* Ti3PtS8 (space group R-3m), +4.5% biaxial strain in the (0001) plane: GW (G₀W₀@HSE06) calculated smallest direct gap 1.370 eV
* monoclinic WPO4F (space group C2/c), (001) plane strained biaxially by +2%: PET-OMat-S (machine-learned potential) energy relative to the unstrained cell 4.389 meV/atom, mean in-plane stress, positive in tension 2.477 GPa
* orthorhombic LaSO (space group Cmce), +1.2% [100]/[001] shear strain: GW (G₀W₀@r2SCAN) calculated band gap 3.07 eV [observed: unstrained LaSO (Cmce): band gap = 2.56 eV (powder, diffuse reflectance)]
* rhombohedral Ru3PtAl4 (space group R-3m), (0001) plane strained biaxially by -1.5%: r2SCAN volume 13.1 Å³ per atom
* Fe3Co3Pt2 (space group Fmmm), -0.75% biaxial strain in the (010) plane: PBEsol volume 12.0 Å³ per atom
* Ba5Mg (space group C2/m): r2SCAN+SOC density of states within about 0.2 eV of the Fermi level 1.463 states/eV per atom
* rhombohedral Ga7Bi3As2Sb2 (space group R3m): r2SCAN volume 28.4 Å³ per atom
* orthorhombic BN (space group Fmm2), +4.5% [100]/[010] shear strain: rev-vdW-DF2 hole mass (harmonic mean over directions) 0.925 m_e, energy relative to the unstrained cell 0.647 meV/atom, shear stress 0.513 GPa
* rock-salt RbCl (space group Fm-3m): vdW-DF2 bulk modulus 23 GPa [observed: bulk modulus = 18.7 GPa (4.2 K)]
* TaRuCo2 (space group P4/mmm), +1.2% uniaxial strain along [100]: rSCAN density of states within about 0.2 eV of the Fermi level 0.954 states/eV per atom, mean Fermi velocity 3.391 10⁵ m/s
* orthorhombic Rh2Pt7 (space group Fmmm): LDA density of states within about 0.2 eV of the Fermi level 1.886 states/eV per atom
* tetragonal La5InSe4 (space group I4/m), +2% [110] uniaxial strain: PBEsol volume 28.8 Å³ per atom
* trigonal Sn3SSe3Te2 (space group P3m1), P3m1 configuration, 25% heteroatomic pairs: r2SCAN+rVV10 density of states within about 0.4 eV of the Fermi level 0.232 states/eV per atom
* monoclinic LaAuS2 (space group Pc): r2SCAN mean electron effective mass 0.55 electron masses
* rhombohedral Hf6GaN (space group R-3): HSE06 (remark: doubtful: it includes the strain energy of another functional's geometry) formation energy -0.57 eV per atom
* BaLuCuS2Te (space group Cmcm): PBEsol density 6.139 g/cm³, mean distance to the nearest neighbour 2.555 Å, lattice constant a 4.008 Å, lattice constant b 14.34 Å, lattice constant c 10.69 Å, mean distance from the Lu site to its 10 nearest neighbours 3.019 Å